Calculated properties

| Compound | Symmetry | Case | measured | Functional | Remark | Volume per atom [Å3/atom] |
|---|---|---|---|---|---|---|
| cubic HoPt₃ | No. 221 | - | volume 16.78 Å³/atom (diffraction) | PET-OMat (a learned potential that was trained on PBE), at its own relaxed structure and not DFT's | - | 17 |
| monoclinic InSb₂Se₄Br | No. 12 | - | volume 27.35 Å³/atom (293 K, diffraction) | HSE06 hybrid DFT | - | 29 |
| tetragonal Tl₆SeI₄ (thallium selenide iodide) | No. 128 | - | volume 37.04 Å³/atom (diffraction) | revPBE | it relaxed far from the starting structure | 49 |
| monoclinic Ba(IO₃)₂·H₂O | No. 15 | - | volume 14.91 Å³/atom (diffraction) | DFT-LDA | - | 14 |
| hexagonal gallium(III) nitride | - | - | volume 11.52 Å³/atom (diffraction) | AM05 | - | 11 |
| C14 HfMn₂ | - | - | volume 14.79 Å³/atom (diffraction) | optB86b-vdW | - | 14 |
| cubic Ba₂YTaO₆ (barium yttrium tantalate) | No. 225 | - | - | revPBE+D3 | - | 15 |
| orthorhombic Gd₄GaSbS₉ | No. 41 | - | volume 22.16 Å³/atom (293 K, diffraction) | r2SCAN meta-GGA | - | 23 |
| rhombohedral NaYbS₂ | No. 166 | - | volume 21.68 Å³/atom (293 K, diffraction) | rVV10 | - | 22 |
| antifluorite dipotassium selenide | No. 225 | - | volume 37.69 Å³/atom (diffraction) | HSE06+D3 | - | 35 |
| rhombohedral tetraboron carbide | No. 166 | at the r²SCAN equilibrium geometry | - | AFQMC | in a supercell of 15 atoms, carried to the infinite crystal by the RPA | 7 |
| Ta₄AlC₃ MAX phase | - | - | volume 12.64 Å³/atom (293 K, diffraction) | optB88-vdW | - | 13 |